Calculations on tetragonal PtNi3Ge2Si2 (P4mm) with GGA-PBE yield a lattice constant a of 3.309 Å, a lattice constant c of 9.789 Å, a density of 8.869 g/cm³, a mean distance to the nearest neighbour of 2.385 Å, a shortest distance from Pt to its first shell of neighbours of 2.459 Å and a longest distance from Pt to its first shell of neighbours of 2.861 Å.

Calculations on Ni2GeSi (P21) (-0.5% biaxial strain in the (001) plane) with GGA-PBEsol yield a lattice constant a of 4.558 Å, a lattice constant b of 4.504 Å, a lattice constant c of 4.636 Å, a density of 7.612 g/cm³, a mean distance to the nearest neighbour of 2.357 Å and a shortest distance from Si to its first shell of neighbours of 2.331 Å.

Calculations on BaCaSn2O6 (P4/mmm) with rigid-ion Morse (force field) yield a shear modulus (Hill average) of 89.58 GPa, a Young's modulus (Hill average) of 225.5 GPa, an elastic constant C11 of 283.0 GPa, an elastic constant C12 of 96.56 GPa, an elastic constant C13 of 89.29 GPa and an elastic constant C33 of 286.4 GPa.

With DFT-LDA, we obtain for orthorhombic ordered Sn0.5Si0.5TeF (Pmn2_1) a formation energy of -1.25 eV per atom.

Calculations on cubic Mg3Pt3As4 (P-43m) with MS2 (remark: doubtful: it includes the strain energy of another functional's geometry) yield a formation energy of -0.29 eV per atom.

Calculations on InAlPAs (Pmm2) (+1% uniaxial strain along [001]) with GGA-PBEsol (remark: without LO-TO splitting) yield a highest zone-center phonon frequency of 397 cm⁻¹.

As measured, Sn (Fd-3m) has a C11 of 69.1 GPa (α (diamond cubic)), a C12 of 29.3 GPa (semiconducting form) and a C44 of 36.2 GPa (inelastic neutron scattering). As measured, Sn (tetragonal, I41/amd) has a shear modulus of 18.4 GPa and a Young's modulus of 49.9 GPa. With DFT-LDA, we obtain for gray tin (elemental tin) a density of states within about 0.2 eV of the Fermi level of 0.029 states/eV per atom, a shear modulus (Hill average) of 27.81 GPa, a Young's modulus (Hill average) of 69.36 GPa, an elastic constant C11 of 72.33 GPa, an elastic constant C12 of 32.37 GPa and an elastic constant C44 of 34.71 GPa.

With mBJ, we obtain for Cd3SiO5 (P4/nmm) a calculated smallest direct gap of 2.772 eV.

With HSE, we obtain for YGa2N3 (P-3m1) a calculated smallest direct gap of 2.516 eV.

Calculations on berlinite aluminum orthophosphate (P3_121) ((0001) plane strained biaxially by +2%, remaining dimensions unchanged) with DFT-LDA yield a mean electron effective mass of 0.53 electron masses.

Calculations on Ta5V3N8 (Fmm2) with MACE-MPA-0 (machine-learned potential) yield a formation energy of -0.98 eV per atom.

Calculations on MgZn2O3 (P3m1) (P3m1 order with 17% unlike pairs) with GGA-PBEsol yield a volume of 11.9 Å³ per atom.